First-principles data

When VP2O7 (space group P2_1, No. 4) (+2.4% (100) biaxial strain) is calculated with SevenNet-0 (machine-learned potential), the ΔE vs. the undeformed cell is 4.092 meV per atom and the average in-plane normal stress (+ tensile, − compressive) is 2.271 GPa. When Pb6SeTe5 (space group C2/m, No. 12) (+2.4% (100) biaxial strain) is calculated with DFT (PBEsol), the electron band mass is 0.13 mₑ. We ran RPBE on Co3NiC2 (space group Pm, No. 6) (+2.4% (001) biaxial strain) and found that its calculated band gap is 0.0 eV. When MoVS4 (space group P-6m2, No. 187) (+2% [1-100] uniaxial strain) is calculated with rev-vdW-DF2, the near-Fermi-level density of states (DOS, window half-width ≈ 0.2 eV) is 0.333 states/eV per atom, the spin polarization near EF is -37.71 %, the highest spin moment of any atom is 0.679 μB, the ΔE vs. the undeformed cell is 3.723 meV per atom and the σ_uniaxial (tensile > 0) is 3.550 GPa. We ran DFT-LDA on FeNbO4 (space group Cmmm, No. 65) (↑↓↑↓ spin stacking of (001) planes) and found that its highest spin moment of any atom is 3.688 μB and its energy relative to the ferromagnetically initialized state is -138.9 meV per Fe atom. We ran DFT (PBEsol) on Ga3AlAs4 (space group I-42m) (+1% biaxial strain in the (100) plane) and found that its cell volume per atom is 23 Å³/atom. In the lab, MoO3 (Pnma) shows a volume of 12.69 Å³/atom (diffraction). When MoO3-II (space group P2_1/m, No. 11) is calculated with DFT-LDA, the cell volume per atom is 12 Å³/atom. We ran DFT (PBE) on Pd3NiCu2B (space group Fd-3m) and found that its net magnetic moment μ is 0.0 μB per atom. We ran PBE+U on Pb2CoVO6 (space group C2/m, No. 12) and found that its highest spin moment of any atom is 3.000 μB. We ran r2SCAN meta-GGA on In2Ga3AlSb6 (space group P3m1, No. 156) and found that its ΔHf is -0.2 eV atom⁻¹. When ZnGeN2 (space group P-6m2, No. 187) is calculated with DFT-LDA, the ΔHf is 0.5 eV atom⁻¹. When MnFe4B2P (space group I4/mcm, No. 140) ((100)-plane biaxial strain: -4.5%, cell clamped out of plane) is calculated with CHGNet 0.3.0 (machine-learned potential), the ΔE vs. the undeformed cell is 48.80 meV per atom and the average in-plane normal stress (+ tensile, − compressive) is -20.45 GPa. We ran DFT (PBE) on HgPtBi (space group P4/nmm) (at 1.5 GPa) (remark: doubtful) and found that its near-Fermi-level density of states (DOS, window half-width ≈ 0.2 eV) is 0.493 states/eV per atom. We ran DFT (PBEsol) on FeMnSSe (space group R3m) (+2.4% biaxial strain in the (10-10) plane, other dimensions held) and found that its net magnetic moment μ is 1.3 μB per atom. When NiCu5 (space group P-3m1) is calculated with DFT (PBEsol), the near-Fermi-level density of states (DOS, window half-width ≈ 0.2 eV) is 0.435 states/eV per atom. When CsCdClI2 (space group Pmmm, No. 47) (+0.5% (010) biaxial strain) is calculated with DFT (PBE), the maximum first-shell bond length around cesium is 4.509 Å and the lattice strain perpendicular to the (010) planes is -0.281 %.